Task: estimate the vdW-DF2 result for mercurous fluoride (I4/mmm).
Answer: atomic volume 20 Å³ per atom
In the lab, HgF (I4/mmm) shows a volume of 18.25 Å³/atom (diffraction).

Q: What does r2SCAN give for Zr3Pd4Sb4 (I-42m)?
A: The atomic volume is 23 Å³ per atom.

Task: estimate the r2SCAN result for Ba2ZrTiSe6 (Fm-3m).
Answer: atomic volume 27 Å³ per atom

Q: What does PBEsol give for Sc3Zn2Ga (P-3m1) (+1.6% equibiaxial strain in (0001))?
A: The atomic volume is 19 Å³ per atom.

Task: estimate the HSE06 result for LiSr2BiO (P4/mmm).
Answer: atomic volume 24 Å³ per atom

Q: What does HSE06 give for BaSr2InO (P4/mmm)?
A: The atomic volume is 30 Å³ per atom.

Q: What does r2SCAN give for RbNa2TaSe4 (I-42m) (at 4 GPa)?
A: The atomic volume is 27 Å³ per atom.

Task: estimate the r²SCAN+D3(BJ) result for InGa5Se6 (Cm).
Answer: atomic volume 26 Å³ per atom

Q: What does r2SCAN give for NaCl-type magnesium telluride (+0.5% equibiaxial strain in (001))?
A: The atomic volume is 26 Å³ per atom.
When unstrained MgTe (P63mc) is measured, the volume is 33.00 Å³/atom (diffraction).

Task: estimate the HSE06 result for BaAg2Ga2 (I4/mmm).
Answer: atomic volume 24 Å³ per atom

Task: estimate the PET-MAD-S 1.6 (machine-learned potential) result for SnF3 (Fm-3m).
Answer: atomic volume 21 Å³ per atom

Task: estimate the PET-OMat-S (machine-learned potential) result for NbNiIrPt (Pmmm).
Answer: atomic volume 15 Å³ per atom

Q: What does HSE06 give for TiTa2CN2 (P-3m1)?
A: The atomic volume is 10 Å³ per atom.

Q: What does LDA give for ordered Ga0.4Al0.6P (R3m)?
A: The atomic volume is 20 Å³ per atom.

Task: estimate the PET-OMat-S (machine-learned potential) result for GePtS2Se2 (Imm2).
Answer: atomic volume 22 Å³ per atom

Q: What does PBEsol give for monoclinic indium tantalate (under uniaxial strain of +0.5% in the [010] direction)?
A: The atomic volume is 12 Å³ per atom.
Experiment gives unstrained InTaO4 (P2/c) a volume of 11.98 Å³/atom (diffraction).

Task: estimate the r2SCAN result for Ti3ZrC2As2 (P3m1).
Answer: atomic volume 14 Å³ per atom

Task: estimate the PBEsol result for BaSrBiTaO6 (R3).
Answer: atomic volume 15 Å³ per atom

Task: estimate the MACE-MPA-0 (machine-learned potential) result for Li4S3OH4 (Pm).
Answer: atomic volume 14 Å³ per atom

Q: What does r2SCAN give for Sr2Ag2HfSe5 (C2/m)?
A: The atomic volume is 25 Å³ per atom.

Q: What does PBEsol give for WRh (Pmma) (-1.2% equibiaxial strain in (010))?
A: The atomic volume is 14 Å³ per atom.

Task: estimate the PBEsol result for Ga2Al2PAs3 (Fmm2) (+0.75% biaxial strain in the (001) plane).
Answer: atomic volume 22 Å³ per atom

Task: estimate the PET-OMat-S+D3(BJ) (machine-learned potential) result for CsZnSb (P-6m2).
Answer: atomic volume 36 Å³ per atom

Q: What does r2SCAN give for Ti3Ru3Ir2RhAl3 (Imm2)?
A: The atomic volume is 14 Å³ per atom.